Computed values

AlAs, under an applied pressure of 3 GPa; PBEsol (remark: without LO-TO splitting); highest optical phonon frequency at Γ: 369 cm⁻¹ [measured: AlAs (zinc blende, F-43m) at ambient pressure: highest zone-centre phonon 363 cm⁻¹ (Raman)]
monoclinic ZrO2 (P21/c), at 12 GPa; PBE; volume per atom: 11 A^3/atom [measured: ZrO2 (P21/c) at ambient pressure: volume 11.72 Å³/atom (diffraction)]
Zn4Se3S (P-43m); PBE; mixing enthalpy with respect to F-43m ZnSe and F-43m ZnS: 7.224 meV atom⁻¹
half-Heusler TiNiSi, ε = +2.4% along [001], all other strain components zero; PET-OMat-S (machine-learned potential); E_strained − E_unstrained: 6.578 meV atom⁻¹; uniaxial stress σ (positive in tension): 6.005 GPa
Pb2STe (R-3m); LDA; calculated VBM–CBM gap: 0.5 eV
ZrSiC2 (P3m1); rSCAN (remark: doubtful); electron effective mass: 0.26 m_e
Sr2NH (R-3m); PBEsol; elastic stiffness coefficient c33: 63.78 GPa; elastic stiffness coefficient c44: 25.41 GPa; Poisson's ratio (Hill): 0.213; polycrystalline longitudinal sound velocity: 4.579 km/s; polycrystalline transverse sound velocity: 2.766 km/s; Debye temperature derived from elastic moduli: 340.1 K
MgZnO2 (R-3m), -1.6% uniaxial strain along [1-100]; PBEsol on HSE06 bands+SOC; orientation-averaged electron mobility at 300 K: 226.8 cm²/(V s); electron mobility parallel to the applied stress at 300 K: 219.9 cm²/(V s); average electron mobility perpendicular to the stress at 300 K: 230.2 cm²/(V s)
InAlPAs (Pmm2); PBEsol+D3(BJ); hole eff. mass (directional harmonic avg.): 0.174 m_e
LiCu2Ge (Fm-3m); AM05; electronic density of states near the Fermi level (within about 0.2 eV): 0.228 states/eV per atom; average electron speed at the Fermi level: 10.97 10⁵ m/s
Ca2AsBr (R-3m), on the lattice of Ca2AsI; PBEsol (remark: without LO-TO splitting); highest optical phonon frequency at Γ: 221 cm⁻¹
TiNbC2 (P4/mmm); PBEsol; electronic density of states near the Fermi level (within about 0.4 eV): 0.314 states/eV per atom; shear modulus (VRH average): 210.9 GPa; E_Hill: 511.4 GPa; highest Gamma-point phonon wavenumber of the calculated cell: 619.1 cm⁻¹; mixing enthalpy with respect to Fm-3m TiC and Fm-3m NbC: -31.23 meV atom⁻¹; Poisson's ratio (Hill): 0.212
HAlO2 (Pmn21); PBE+D3(BJ); hole eff. mass (directional harmonic avg.): 1.132 m_e
wurtzite BP, under an applied pressure of 8 GPa; PBE+D3(BJ); hole eff. mass (directional harmonic avg.): 0.371 m_e
ScGaN2 (P3m1), +1.5% biaxial strain in the (0001) plane; PET-OMat-S (machine-learned potential); volume per atom: 13 A^3/atom
beta-Sn (I41/amd); WC; ρλ perpendicular to the c-axis: 7.988 10⁻¹⁶ Ω m²; c-axis resistivity scaling figure of merit (ρ0λ): 9.263 10⁻¹⁶ Ω m²